* Ga2AlP3 (P3m1), (11-20) surface, 3.9 Å film: HSE06@PBE calculated band gap 2.78 eV
* Al$_2$InAs$_2$Sb (Cm): PBE0@PBE calculated band gap 1.91 eV
* ThSb$_2$, slab cut parallel to the (100) plane, ca. 9 Å thick, outermost antimony exchanged for bismuth: DFT-r2SCAN calculated band gap 0.00 eV
* B2NAs (Cm): GFN1-xTB (tight binding) calculated band gap 0.98 eV
* MoPI (P63mc), sheet, 4 layers: DFT-r2SCAN calculated band gap 0.00 eV
* SnSrS$_2$ (010) surface (P2$_1$/c), 17.5 Å thin film: HSE06@PBE calculated band gap 2.14 eV
* ZnHgCdTe$_3$ (Imm2): HSE06@PBE calculated band gap 0.85 eV
* CaGe$_2$ (P$\bar{3}$m1): HSE03 calculated band gap 0.00 eV
* Ni$_2$YGe$_2$ (100) surface (I4/mmm), 6.1 Å thin film: DFT-PBE calculated band gap 0.00 eV
* Cu$_3$Zn$_2$Ca (Cmmm): revPBE calculated band gap 0.00 eV
* AlIn2GaP4 (P-42m): DFT-HSE06 calculated band gap 2.07 eV; vs observed: Al0.25Ga0.25In0.5P (alloy, F-43m): band gap = 2.25 eV (disordered alloy, at direct-indirect crossover composition)
* Pb3Sn2Se2Te3 (Imm2): DFT (LDA) calculated band gap 0.00 eV
* VHfO$_4$ (Cmmm): HSEsol calculated band gap 2.37 eV
* ordered Ge$_{0.5}$Si$_{0.5}$O$_2$ (001) surface (P2$_1$/c), 7.1 Å thin film: HSE06@PBE calculated band gap 4.86 eV
* β-TaNO (001) surface, 5.1 Å thin film: PBE0@PBE calculated band gap 3.98 eV; vs observed: bulk TaNO (P21/c): band gap = 2.4 eV (powder, diffuse reflectance)
* NiZnSn2, (10-10) film, about 7 Å thick, with In for the outermost Sn: DFT-PBE calculated band gap 0.00 eV
* SnMoSi (P3$_2$12): HSE03 calculated band gap 0.52 eV
* Sc$_3$Sb$_5$Te$_{12}$, 2D sheet: RPBE calculated band gap 0.70 eV
* LiRbS (100) surface (P4/nmm), 6.5 Å thin film: HSE06@PBE calculated band gap 2.93 eV
* ordered GeS$_{0.25}$Te$_{0.75}$ (Pm): HSE06@PBE calculated band gap 0.59 eV
* Al$_2$Ga$_2$InAs$_5$ (010) surface (Cm), 8.2 Å thin film: DFT-PBE calculated band gap 1.14 eV
* SnNiTi$_2$ (Ama2): PW91 calculated band gap 0.00 eV
* ordered GeSe$_{0.5}$Te$_{0.5}$ (P2$_1$/m): DFT (LDA) (remark: doubtful: the gap is so narrow that the bands may be crossed or inverted) calculated band gap 0.06 eV
* ordered NiSb$_{0.5}$As$_{0.5}$ (11$\bar{2}$0) surface (P$\bar{6}$m2), 5.6 Å thin film: DFT-PBEsol calculated band gap 0.00 eV